At the WC level, Cs2AuBr (space group R3m) shows a formation energy of -1.01 eV/atom. According to PBEsol+DMFT, ZnFeSb (space group P4/nmm) (on the lattice of CuFeSb) has a calculated band gap of 0.00 eV. According to GGA-PBEsol, BaSrSn2Te4 (space group P2/m) has a transverse speed of sound in a polycrystal of 1.928 km/s and an elastic Debye temperature of 194.7 K. According to HSE, SrPbSO6 (space group P312) has a calculated band gap of 3.07 eV. According to HSE, low cristobalite (SiO2) (+2% biaxial strain in (100), no Poisson relaxation) has a mean distance to the nearest neighbour of 1.607 Å, a shortest distance from Si to its first shell of neighbours of 1.606 Å and a longest distance from Si to its first shell of neighbours of 1.609 Å. At the r²SCAN level, CoPt8 (space group I4/mmm) shows a transverse speed of sound in a polycrystal of 2.091 km/s and an elastic Debye temperature of 284.1 K. According to GGA-PBEsol, PbSn2ZnSeS3 (space group Cm) has a volume of 24.5 Å³/atom. According to DD-r²SCANH, AlBN2 (space group P-4m2) (+0.75% biaxial strain in the (110) plane) has a calculated smallest direct gap of 5.167 eV. According to rev-vdW-DF2, 1T-PdSe2 (space group P-3m1) (remark: without LO-TO splitting) has a highest zone-center phonon frequency of 220 cm-1. As measured, PdSe2 (orthorhombic puckered pentagonal layered, Pbca) has a highest zone-centre phonon of 271.5 cm⁻¹ (300 K, Raman). At the HSE level, CaAg2InS4 (space group I-42m) shows a calculated band gap of 0.00 eV. At the OFR2 level, Pt8AgAu (space group P2/m) shows a formation energy of 0.00 eV/atom. According to QSGW, CaTe (space group P6_3/mmc) (at 1.5 GPa, starting from the NiAs-type structure) has a calculated smallest direct gap of 3.876 eV. At the r²SCANh level, SiTe2 (space group Ibam) (+1.5% biaxial strain in (001), no Poisson relaxation) shows a calculated band gap of 1.02 eV. According to r²SCAN+SOC, SrBi2O6 (space group P-31m) has a volume of 16.0 Å³/atom. As measured, it has a volume of 15.77 Å³/atom (diffraction). According to r²SCAN+rVV10, Sn4Pb (space group I4/m) has a calculated band gap of 0.00 eV. According to PET-OMAD-S (machine-learned potential), LiO (space group P-6m2) (external pressure of 12 GPa) has a mean lattice thermal conductivity at 300 K of 13.35 W/(m K), a lattice thermal conductivity across the c axis at 300 K of 11.89 W/(m K), a lattice thermal conductivity along the c axis at 300 K of 16.25 W/(m K) and a mean lattice thermal conductivity at 300 K with a single isotope of each element of 13.46 W/(m K).